In experiments on Cs3Cd2Cl7 (Ruddlesden-Popper n=2, I4/mmm), the optical gap is 4.7 eV (nanostructure, diffuse reflectance UV-vis).
Task: estimate the HSE06+D3 result for Cs3Cd2Cl7 in I4/mmm.
Answer: calculated band gap Eg 3.87 eV